Relaxed structures from a DFT study of Ba on Cd's site in CdTe (F-43m)

They can include metastable forms and reference structures, such as a clean host or a free molecule. Learned potentials proposed many of the starting structures, and made any amorphous part.

A periodic cell (BaCd63Te64), relaxed in r2SCAN+rVV10:
128
Lattice="-13.0339 0 13.0339 0 13.0339 13.0339 -13.0339 13.0339 0" pbc="T T T"
Cd -6.509 6.509 0.024
Cd -3.344 3.396 0.06
Cd -6.532 3.287 3.28
Cd -9.764 6.539 3.272
Cd -3.359 0.06 3.389
Cd -12.994 9.688 3.399
Te -4.889 4.91 4.904
Te -8.133 8.167 4.903
Te -11.387 11.419 4.903
Te -14.665 14.694 4.904
Cd -0.073 6.358 6.345
Cd -6.653 13.032 6.381
Cd -9.829 16.271 6.442
Cd -9.763 3.284 6.513
Cd -3.267 3.285 6.539
Cd -13.014 6.511 6.526
Cd -6.498 6.556 6.538
Cd -9.757 9.802 6.538
Cd -13.059 13.026 6.513
Te -8.132 4.91 8.147
Te -11.401 8.158 8.143
Te -14.685 11.392 8.136
Te -17.928 14.664 8.141
Te -11.423 14.662 8.138
Te -4.865 8.192 8.169
Te -8.13 11.422 8.174
Te -14.682 17.944 8.179
Cd -9.641 0.057 9.677
Cd -12.98 3.389 9.697
Cd -6.497 3.284 9.769
Cd -9.755 6.555 9.768
Cd -3.216 6.611 9.817
Cd -13.045 9.781 9.769
Cd -6.447 9.853 9.816
Cd -16.303 13.033 9.768
Cd -9.788 13.057 9.777
Cd -13.039 16.294 9.774
Cd -6.571 16.319 9.756
Cd -9.782 19.517 9.755
Te -11.369 4.917 11.408
Te -14.676 8.145 11.392
Te -8.129 8.195 11.386
Te -17.933 11.389 11.384
Te -11.413 11.409 11.396
Te -4.758 11.46 11.448
Te -21.161 14.691 11.406
Te -14.674 14.661 11.397
Te -8.147 14.667 11.415
Te -17.888 17.944 11.387
Te -11.424 17.93 11.413
Te -14.623 21.32 11.446
Ba -0.888 12.058 12.134
Cd -6.688 6.362 12.96
Cd -13.051 6.516 13.016
Cd -16.299 9.779 13.025
Cd -9.787 9.786 13.032
Cd -19.554 13.023 13.013
Cd -13.043 13.038 13.028
Cd -6.49 13.057 13.037
Cd -23.037 16.071 13.049
Cd -16.295 16.297 13.033
Cd -9.784 16.303 13.039
Cd -13.032 19.592 13.039
Cd -22.664 9.683 13.078
Cd -16.484 22.649 13.237
Te -24.802 14.291 14.293
Te -11.419 8.149 14.647
Te -8.146 11.421 14.645
Te -17.929 14.661 14.647
Te -21.343 17.776 14.586
Te -14.656 4.916 14.7
Te -17.924 8.156 14.668
Te -21.162 11.415 14.686
Te -14.673 11.408 14.657
Te -11.413 14.664 14.659
Te -4.895 14.693 14.688
Te -14.658 17.933 14.65
Te -8.157 17.927 14.675
Te -18.124 20.979 14.686
Te -11.392 21.198 14.677
Te -14.946 24.166 15.054
Cd -23.022 13.07 16.077
Cd -26.05 16.065 16.061
Cd -9.819 6.46 16.248
Cd -19.625 16.272 16.24
Cd -16.298 6.552 16.314
Cd -19.527 9.798 16.317
Cd -13.035 9.784 16.281
Cd -6.564 9.759 16.28
Cd -9.78 13.041 16.289
Cd -16.292 13.056 16.282
Cd -13.032 16.305 16.289
Cd -16.315 19.521 16.291
Te -21.33 14.616 17.772
Te -24.516 17.774 17.755
Te -14.68 8.193 17.94
Te -17.892 11.42 17.942
Te -11.422 11.418 17.923
Te -14.653 14.665 17.925
Te -8.155 14.672 17.919
Te -17.988 17.888 17.873
Te -11.394 17.927 17.916
Te -21.228 21.128 17.873
Te -17.994 24.398 17.947
Te -14.7 21.104 17.964
Cd -9.785 9.759 19.506
Cd -6.527 13.048 19.54
Cd -16.311 16.321 19.498
Cd -19.582 19.54 19.522
Cd -16.314 22.796 19.541
Cd -16.248 9.851 19.625
Cd -13.03 13.053 19.576
Te -18.081 14.723 21.02
Te -24.413 20.975 20.974
Te -21.231 17.888 21.114
Te -14.698 17.949 21.128
Te -21.151 24.397 21.108
Te -11.385 14.686 21.181
Te -17.949 21.154 21.153
Te -14.616 11.459 21.313
Cd -25.864 22.641 22.616
Cd -16.417 13.281 22.685
Cd -16.309 19.557 22.794
Cd -19.563 22.792 22.79
Te -24.039 24.154 24.15
Te -14.852 15.015 24.256
Te -17.978 17.95 24.402
Te -21.138 21.098 24.402

A periodic cell (BaCd26Te27), relaxed in r2SCAN+rVV10 with forces of up to 0.11 eV/Å left:
54
Lattice="9.7754 0 -9.7754 0 9.7754 -9.7754 9.7754 9.7754 0" pbc="T T T"
Te 11.308 11.319 -18.027
Te 14.553 14.571 -17.902
Te 17.474 17.525 -17.432
Cd 12.997 9.869 -16.333
Cd 16.299 13.068 -16.293
Cd 13.06 16.329 -16.259
Cd 9.812 6.458 -16.132
Te 11.418 14.573 -14.766
Te 11.422 8.198 -14.652
Te 14.632 11.43 -14.692
Te 14.661 17.99 -14.66
Te 8.166 11.478 -14.621
Te 17.909 14.605 -14.59
Cd 16.265 16.325 -13.059
Cd 9.809 3.303 -12.99
Cd 13.055 6.591 -13.02
Cd 9.76 9.803 -13.014
Cd 16.276 9.9 -13.042
Cd 13.033 13.07 -13.025
Te 11.888 17.511 -11.855
Te 11.432 4.94 -11.398
Te 8.139 8.143 -11.414
Te 14.688 8.203 -11.392
Te 11.405 11.422 -11.397
Te 4.928 11.472 -11.395
Te 17.893 11.507 -11.43
Te 14.745 14.597 -11.414
Te 8.174 14.766 -11.365
Ba 9.602 18.755 -9.955
Cd 12.956 3.218 -9.772
Cd 9.783 6.556 -9.766
Cd 6.538 9.805 -9.793
Cd 9.787 13.067 -9.771
Cd 6.566 3.299 -9.727
Cd 16.129 6.448 -9.742
Cd 3.426 6.457 -9.743
Cd 13.034 9.815 -9.749
Te 8.154 11.428 -8.151
Te 11.397 14.736 -8.157
Te 8.159 4.939 -8.111
Te 4.903 8.197 -8.131
Te 11.419 8.159 -8.131
Te 14.648 11.468 -8.139
Cd 9.794 3.214 -6.601
Cd 3.259 3.35 -6.515
Cd 6.532 6.591 -6.495
Cd 9.797 9.818 -6.523
Cd 6.462 0.158 -6.424
Te 4.897 4.946 -4.878
Te 8.152 8.211 -4.864
Te 11.401 11.472 -4.906
Cd 9.786 6.446 -3.42
Cd 3.329 0.154 -3.314
Cd 6.545 3.367 -3.231

A periodic cell (BaCd26Te27, charge +1, atomic moments summing to 0.6 μB), relaxed in r2SCAN+rVV10 with forces of up to 0.13 eV/Å left:
54
Lattice="9.7754 0 -9.7754 0 9.7754 -9.7754 9.7754 9.7754 0" pbc="T T T"
Cd 16.277 16.313 -19.486
Te 11.16 11.192 -18.301
Te 14.61 14.627 -18.002
Te 17.959 18.013 -18.034
Cd 9.798 12.851 -16.487
Cd 9.79 6.652 -16.402
Cd 6.616 9.799 -16.32
Te 14.485 11.428 -14.917
Te 11.422 14.502 -14.888
Te 17.901 14.775 -14.844
Te 14.746 17.896 -14.799
Te 11.424 8.166 -14.704
Te 8.168 11.435 -14.665
Cd 16.013 9.896 -13.188
Cd 9.901 16.043 -13.153
Cd 9.708 3.527 -13.09
Cd 6.559 6.558 -13.094
Cd 9.802 9.798 -13.069
Cd 13.015 13.021 -13.108
Cd 13.03 6.585 -13.014
Cd 3.5 9.722 -13.048
Cd 6.572 13.058 -12.976
Te 17.245 12.069 -11.741
Te 12.04 17.286 -11.681
Te 14.694 14.633 -11.468
Te 11.406 4.936 -11.388
Te 8.16 8.153 -11.448
Te 14.681 8.19 -11.388
Te 4.938 11.412 -11.356
Te 11.42 11.417 -11.426
Te 8.192 14.704 -11.359
Cd 12.944 3.198 -9.758
Cd 9.773 6.581 -9.778
Cd 6.583 9.776 -9.774
Cd 13.022 9.815 -9.77
Cd 9.804 13.03 -9.77
Cd 6.383 3.419 -9.376
Cd 3.448 6.369 -9.41
Te 11.389 8.186 -8.127
Te 8.189 11.388 -8.121
Te 8.185 5.011 -8.024
Te 5.024 8.163 -8.03
Te 14.559 11.393 -8.003
Te 11.416 14.559 -8.026
Cd 3.06 9.802 -6.751
Cd 13.043 6.524 -6.579
Cd 6.506 13.063 -6.592
Cd 9.808 9.815 -6.453
Cd 3.203 3.213 -6.274
Cd 6.589 6.589 -6.288
Te 4.902 4.892 -4.797
Te 8.245 8.235 -4.648
Te 11.336 11.329 -4.606
Ba 9.496 9.524 -1.293

A periodic cell (BaCd26Te27, charge +1, net moment 1 μB), relaxed in HSE06 with forces of up to 0.22 eV/Å left:
54
Lattice="9.7754 0 -9.7754 0 9.7754 -9.7754 9.7754 9.7754 0" pbc="T T T"
Te 11.229 11.172 -18.099
Te 14.531 14.495 -17.906
Te 17.269 17.625 -17.29
Cd 12.968 9.842 -16.36
Cd 9.677 6.486 -16.039
Te 11.419 14.497 -14.794
Te 14.649 11.329 -14.677
Te 14.647 17.886 -14.671
Te 11.371 8.202 -14.642
Te 8.148 11.545 -14.558
Te 17.887 14.508 -14.556
Cd 13.045 12.994 -13.058
Cd 6.531 6.487 -13.017
Cd 12.993 6.578 -13.004
Cd 9.743 9.813 -12.992
Cd 16.332 9.845 -12.994
Cd 9.752 3.155 -12.908
Te 12.028 17.634 -12.045
Te 11.393 4.869 -11.409
Te 8.138 8.129 -11.41
Te 14.631 8.199 -11.385
Te 4.994 11.546 -11.394
Te 11.367 11.46 -11.384
Te 14.768 14.509 -11.436
Te 18.061 11.197 -11.265
Te 8.221 14.949 -11.327
Cd 3.51 6.493 -9.871
Cd 12.882 3.14 -9.766
Cd 6.646 3.159 -9.799
Cd 9.768 6.499 -9.782
Cd 6.561 9.814 -9.802
Cd 12.982 9.815 -9.758
Cd 9.771 13.136 -9.778
Ba 9.754 18.287 -9.832
Cd 16.02 6.472 -9.689
Te 8.144 4.87 -8.153
Te 11.393 8.132 -8.157
Te 4.913 8.202 -8.175
Te 8.171 11.459 -8.178
Te 14.541 11.553 -8.17
Te 11.311 14.958 -8.24
Cd 9.785 3.138 -6.665
Cd 3.188 3.529 -6.585
Cd 12.999 6.481 -6.552
Cd 6.551 6.58 -6.553
Cd 9.797 9.813 -6.563
Cd 6.492 12.993 -6.505
Cd 6.345 0.395 -6.367
Te 11.386 11.549 -5.005
Te 4.879 5.011 -4.896
Te 8.17 8.199 -4.915
Cd 9.865 6.474 -3.522
Cd 3.408 0.395 -3.416
Cd 6.566 3.523 -3.205

A periodic cell (BaCd26Te27), relaxed in HSE06 with forces of up to 0.16 eV/Å left:
54
Lattice="9.7754 0 -9.7754 0 9.7754 -9.7754 9.7754 9.7754 0" pbc="T T T"
Cd 16.121 16.145 -19.32
Te 11.026 11.043 -18.295
Te 14.461 14.453 -17.922
Te 17.684 17.68 -17.553
Cd 12.804 9.811 -16.519
Cd 16.281 13.033 -16.296
Cd 6.489 9.866 -16.157
Cd 9.853 6.485 -16.148
Te 11.399 14.463 -14.856
Te 14.479 11.393 -14.847
Te 17.898 14.635 -14.663
Te 14.644 17.901 -14.68
Te 11.456 8.175 -14.602
Te 8.174 11.464 -14.597
Cd 16.169 10.022 -13.157
Cd 10.005 16.158 -13.194
Cd 3.392 9.865 -13.061
Cd 9.858 3.393 -13.047
Cd 13.141 6.616 -12.953
Cd 9.788 9.799 -12.998
Cd 13.03 13.036 -13.047
Cd 6.599 13.161 -12.952
Cd 16.287 16.303 -13.046
Te 17.753 11.718 -11.572
Te 11.756 17.704 -11.623
Te 11.465 4.953 -11.372
Te 8.14 8.145 -11.411
Te 11.424 11.422 -11.365
Te 4.952 11.465 -11.376
Te 14.663 14.642 -11.433
Te 14.81 8.222 -11.314
Te 8.229 14.818 -11.319
Cd 12.797 3.031 -9.768
Cd 9.787 6.566 -9.764
Cd 6.552 9.801 -9.763
Cd 6.504 3.401 -9.698
Cd 3.404 6.494 -9.705
Cd 13.085 9.838 -9.721
Cd 9.825 13.092 -9.728
Te 8.179 4.955 -8.084
Te 4.947 8.18 -8.094
Te 11.424 8.183 -8.129
Te 8.187 11.423 -8.129
Te 14.709 11.462 -8.094
Te 11.457 14.712 -8.101
Cd 9.784 3.038 -6.746
Cd 3.314 3.329 -6.466
Cd 13.023 6.504 -6.526
Cd 9.829 9.837 -6.468
Cd 6.598 6.619 -6.412
Te 4.947 4.955 -4.831
Te 11.461 11.46 -4.847
Te 8.234 8.226 -4.741
Ba 8.867 8.803 -0.888

A periodic cell (BaCd26Te27, charge +1, net moment 1 μB), relaxed in HSE06:
54
Lattice="9.7754 0 -9.7754 0 9.7754 -9.7754 9.7754 9.7754 0" pbc="T T T"
Te 11.21 11.152 -18.115
Te 14.527 14.487 -17.903
Te 17.273 17.641 -17.274
Cd 12.96 9.857 -16.365
Cd 16.28 13.007 -16.274
Cd 9.683 6.511 -16.03
Te 11.422 14.487 -14.798
Te 14.645 11.344 -14.68
Te 14.661 17.882 -14.662
Te 11.387 8.211 -14.629
Te 17.904 14.517 -14.551
Te 8.157 11.551 -14.539
Cd 6.545 6.482 -13.003
Cd 13.018 6.593 -12.995
Cd 9.758 9.816 -12.98
Cd 16.333 9.88 -12.99
Cd 13.051 13.007 -13.045
Cd 9.776 3.17 -12.9
Te 12.053 17.638 -12.052
Te 11.411 4.887 -11.4
Te 8.148 8.133 -11.4
Te 14.653 8.213 -11.372
Te 11.378 11.467 -11.368
Te 5.012 11.554 -11.386
Te 14.774 14.516 -11.419
Te 18.063 11.225 -11.261
Te 8.237 14.967 -11.311
Cd 3.522 6.511 -9.864
Ba 9.697 18.27 -9.855
Cd 12.873 3.126 -9.767
Cd 6.653 3.173 -9.773
Cd 9.781 6.511 -9.769
Cd 6.572 9.817 -9.788
Cd 9.788 13.146 -9.763
Cd 16.017 6.478 -9.662
Cd 12.998 9.821 -9.746
Te 4.924 8.211 -8.16
Te 8.185 11.468 -8.169
Te 14.548 11.564 -8.151
Te 11.32 14.979 -8.23
Te 8.152 4.887 -8.136
Te 11.408 8.14 -8.142
Cd 9.781 3.123 -6.673
Cd 3.193 3.551 -6.58
Cd 13.008 6.479 -6.541
Cd 6.558 6.594 -6.528
Cd 9.806 9.82 -6.55
Cd 6.346 0.409 -6.343
Te 11.403 11.561 -4.999
Te 4.893 5.015 -4.881
Te 8.18 8.214 -4.894
Cd 9.887 6.476 -3.531
Cd 3.434 0.409 -3.42
Cd 6.589 3.54 -3.184

A periodic cell (BaCd26Te27, charge +2), relaxed in HSE06:
54
Lattice="9.7754 0 -9.7754 0 9.7754 -9.7754 9.7754 9.7754 0" pbc="T T T"
Te 11.201 11.089 -18.124
Te 14.53 14.409 -17.929
Te 16.972 17.652 -17.005
Cd 12.964 9.827 -16.363
Cd 9.604 6.528 -15.952
Te 11.395 14.413 -14.795
Te 14.652 11.289 -14.672
Te 14.657 17.678 -14.681
Te 11.359 8.217 -14.624
Te 17.91 14.428 -14.553
Te 8.158 11.604 -14.476
Cd 13.049 12.942 -13.061
Cd 12.973 6.579 -12.989
Cd 9.745 9.805 -12.957
Cd 16.344 9.829 -12.98
Cd 6.616 6.348 -12.934
Cd 19.543 12.871 -12.872
Te 12.313 17.652 -12.346
Te 11.395 4.838 -11.406
Te 8.148 8.102 -11.4
Te 14.609 8.213 -11.376
Te 11.347 11.479 -11.36
Te 5.076 11.606 -11.385
Te 14.77 14.43 -11.416
Te 8.262 15.096 -11.284
Te 18.095 11.117 -11.23
Cd 3.598 6.533 -9.945
Cd 9.774 6.463 -9.775
Cd 6.596 9.807 -9.799
Cd 12.952 9.807 -9.758
Cd 16.457 12.877 -9.786
Cd 9.773 13.192 -9.776
Ba 9.751 18.134 -9.799
Cd 15.928 6.507 -9.628
Te 11.263 15.118 -8.287
Te 8.146 4.839 -8.153
Te 11.395 8.104 -8.157
Te 4.93 8.216 -8.188
Te 8.195 11.479 -8.197
Te 14.456 11.624 -8.186
Cd 9.764 3.071 -6.698
Cd 3.152 3.668 -6.623
Cd 12.919 6.329 -6.632
Cd 6.565 6.579 -6.573
Cd 9.798 9.805 -6.594
Cd 6.49 12.941 -6.499
Cd 6.333 0.661 -6.364
Te 11.374 11.617 -5.089
Te 4.879 5.06 -4.896
Te 8.178 8.214 -4.936
Cd 9.921 6.505 -3.615
Cd 3.421 0.653 -3.437
Cd 6.6 3.653 -3.172
Cd 3.072 3.073 -0.01

A periodic cell (BaCd26Te27, charge +1, net moment 1 μB), relaxed in DD-RSH-CAM:
54
Lattice="9.7754 0 -9.7754 0 9.7754 -9.7754 9.7754 9.7754 0" pbc="T T T"
Te 11.213 11.149 -18.113
Te 14.522 14.486 -17.907
Te 17.266 17.635 -17.288
Cd 12.966 9.842 -16.361
Cd 9.672 6.487 -16.031
Te 11.419 14.486 -14.803
Te 14.649 11.328 -14.677
Te 14.651 17.884 -14.674
Te 11.372 8.206 -14.642
Te 8.148 11.553 -14.55
Te 17.888 14.499 -14.549
Cd 13.044 12.993 -13.058
Cd 6.533 6.483 -13.016
Cd 12.995 6.579 -13.006
Cd 9.744 9.813 -12.993
Cd 16.333 9.845 -12.991
Cd 9.754 3.144 -12.899
Te 12.039 17.636 -12.056
Te 11.395 4.871 -11.41
Te 8.139 8.13 -11.411
Te 14.631 8.202 -11.386
Te 11.365 11.463 -11.382
Te 5.003 11.555 -11.394
Te 14.776 14.499 -11.436
Te 8.23 14.973 -11.318
Te 18.075 11.177 -11.248
Cd 3.522 6.489 -9.875
Cd 6.653 3.148 -9.795
Cd 12.872 3.128 -9.769
Cd 9.768 6.5 -9.782
Cd 6.561 9.814 -9.801
Cd 12.982 9.815 -9.759
Cd 9.771 13.141 -9.778
Ba 9.738 18.253 -9.811
Cd 16.011 6.472 -9.683
Te 8.143 4.871 -8.152
Te 11.395 8.132 -8.157
Te 4.913 8.205 -8.173
Te 8.173 11.463 -8.18
Te 14.533 11.56 -8.169
Te 11.303 14.981 -8.248
Cd 9.781 3.126 -6.674
Cd 3.179 3.545 -6.596
Cd 12.998 6.479 -6.553
Cd 6.549 6.579 -6.551
Cd 9.796 9.813 -6.564
Cd 6.492 12.993 -6.506
Cd 6.347 0.408 -6.369
Te 11.386 11.558 -5.014
Te 4.879 5.011 -4.896
Te 8.168 8.202 -4.914
Cd 9.869 6.47 -3.535
Cd 3.413 0.409 -3.421
Cd 6.578 3.54 -3.196

A periodic cell (BaCd26Te27), relaxed in DD-RSH-CAM:
54
Lattice="9.7754 0 -9.7754 0 9.7754 -9.7754 9.7754 9.7754 0" pbc="T T T"
Cd 16.118 16.141 -19.316
Te 11.001 11.017 -18.32
Te 14.453 14.446 -17.923
Te 17.677 17.675 -17.536
Cd 12.794 9.811 -16.529
Cd 16.28 13.032 -16.296
Cd 6.487 9.871 -16.151
Cd 9.857 6.483 -16.142
Te 14.471 11.392 -14.855
Te 11.398 14.456 -14.864
Te 17.895 14.635 -14.663
Te 14.644 17.899 -14.68
Te 11.463 8.179 -14.6
Te 8.178 11.471 -14.594
Cd 16.164 10.026 -13.162
Cd 10.009 16.154 -13.197
Cd 3.398 9.871 -13.063
Cd 9.863 3.397 -13.049
Cd 9.789 9.798 -12.998
Cd 13.03 13.034 -13.048
Cd 16.287 16.302 -13.046
Cd 13.148 6.62 -12.949
Cd 6.603 13.168 -12.948
Te 17.746 11.734 -11.579
Te 11.774 17.698 -11.631
Te 11.472 4.956 -11.369
Te 8.14 8.145 -11.41
Te 11.424 11.422 -11.365
Te 4.955 11.473 -11.372
Te 14.663 14.641 -11.436
Te 14.822 8.226 -11.313
Te 8.231 14.831 -11.317
Cd 12.788 3.021 -9.766
Cd 9.787 6.564 -9.764
Cd 6.552 9.8 -9.763
Cd 6.502 3.405 -9.693
Cd 3.411 6.491 -9.7
Cd 13.086 9.834 -9.724
Cd 9.822 13.092 -9.731
Te 8.182 4.958 -8.078
Te 4.95 8.184 -8.087
Te 11.423 8.183 -8.129
Te 8.187 11.423 -8.128
Te 14.707 11.462 -8.095
Te 11.456 14.71 -8.101
Cd 9.785 3.028 -6.756
Cd 3.315 3.33 -6.465
Cd 13.023 6.503 -6.527
Cd 9.827 9.833 -6.467
Cd 6.602 6.623 -6.404
Te 4.948 4.956 -4.829
Te 11.46 11.46 -4.849
Te 8.236 8.229 -4.729
Ba 8.862 8.806 -0.891

A periodic cell (BaCd26Te27, charge +1, net moment 1 μB), relaxed in DD-RSH-CAM with forces of up to 0.14 eV/Å left:
54
Lattice="9.7754 0 -9.7754 0 9.7754 -9.7754 9.7754 9.7754 0" pbc="T T T"
Te 11.191 11.129 -18.135
Te 14.521 14.48 -17.903
Te 17.278 17.648 -17.279
Cd 12.955 9.861 -16.371
Cd 16.279 13.005 -16.274
Cd 9.683 6.51 -16.025
Te 11.422 14.48 -14.804
Te 14.644 11.342 -14.681
Te 14.661 17.884 -14.662
Te 11.39 8.215 -14.631
Te 8.16 11.557 -14.536
Te 17.905 14.511 -14.547
Cd 6.545 6.481 -13.003
Cd 13.019 6.594 -12.995
Cd 9.758 9.815 -12.98
Cd 16.336 9.885 -12.986
Cd 13.051 13.005 -13.045
Cd 9.774 3.162 -12.892
Te 12.048 17.645 -12.048
Te 11.413 4.886 -11.401
Te 8.148 8.133 -11.4
Te 14.657 8.217 -11.375
Te 11.377 11.468 -11.368
Te 5.015 11.56 -11.383
Te 14.778 14.51 -11.419
Te 8.243 14.983 -11.305
Te 18.08 11.204 -11.243
Cd 3.527 6.51 -9.864
Ba 9.699 18.276 -9.854
Cd 12.864 3.117 -9.765
Cd 6.661 3.164 -9.774
Cd 9.781 6.508 -9.769
Cd 6.572 9.816 -9.787
Cd 9.787 13.149 -9.763
Cd 16.012 6.475 -9.662
Cd 12.999 9.821 -9.747
Te 4.922 8.214 -8.156
Te 8.185 11.469 -8.169
Te 14.544 11.569 -8.153
Te 11.314 14.994 -8.236
Te 8.151 4.887 -8.134
Te 11.408 8.14 -8.142
Cd 9.784 3.113 -6.681
Cd 3.187 3.558 -6.586
Cd 13.008 6.478 -6.541
Cd 6.558 6.595 -6.527
Cd 9.805 9.82 -6.549
Cd 6.346 0.415 -6.343
Te 11.4 11.566 -5.003
Te 4.893 5.013 -4.881
Te 8.177 8.218 -4.889
Cd 9.888 6.473 -3.536
Cd 3.434 0.415 -3.42
Cd 6.594 3.547 -3.178

A periodic cell (BaCd26Te27, charge +2), relaxed in DD-RSH-CAM:
54
Lattice="9.7754 0 -9.7754 0 9.7754 -9.7754 9.7754 9.7754 0" pbc="T T T"
Te 11.185 11.065 -18.14
Te 14.52 14.39 -17.932
Te 16.966 17.665 -16.995
Cd 12.96 9.823 -16.368
Cd 9.594 6.531 -15.942
Te 11.392 14.393 -14.804
Te 14.652 11.278 -14.672
Te 14.658 17.684 -14.685
Te 11.358 8.222 -14.624
Te 8.154 11.615 -14.461
Te 17.913 14.408 -14.543
Cd 13.049 12.936 -13.062
Cd 12.974 6.58 -12.99
Cd 9.74 9.807 -12.956
Cd 16.348 9.826 -12.977
Cd 6.607 6.343 -12.942
Te 12.32 17.665 -12.351
Te 11.396 4.838 -11.409
Te 8.142 8.096 -11.406
Te 14.609 8.217 -11.376
Te 11.339 11.486 -11.354
Te 5.091 11.616 -11.39
Te 14.78 14.41 -11.413
Te 8.267 15.134 -11.279
Te 18.113 11.085 -11.212
Cd 3.608 6.536 -9.956
Cd 9.773 6.465 -9.776
Cd 6.597 9.81 -9.803
Cd 12.95 9.809 -9.754
Cd 16.464 12.857 -9.781
Cd 9.773 13.213 -9.776
Ba 9.749 18.082 -9.803
Cd 15.919 6.512 -9.615
Te 11.26 15.154 -8.289
Te 8.143 4.839 -8.151
Te 11.4 8.1 -8.152
Te 4.93 8.22 -8.188
Te 8.202 11.485 -8.204
Te 14.443 11.633 -8.183
Cd 9.759 3.056 -6.704
Cd 3.14 3.694 -6.635
Cd 12.926 6.327 -6.624
Cd 6.564 6.58 -6.572
Cd 9.803 9.807 -6.595
Cd 6.489 12.935 -6.499
Cd 6.332 0.674 -6.361
Te 11.379 11.626 -5.103
Te 4.878 5.061 -4.897
Te 8.178 8.218 -4.937
Cd 9.933 6.511 -3.624
Cd 3.424 0.663 -3.438
Cd 6.612 3.683 -3.16
Cd 9.773 12.851 -3.09
Cd 3.066 3.057 -0.016
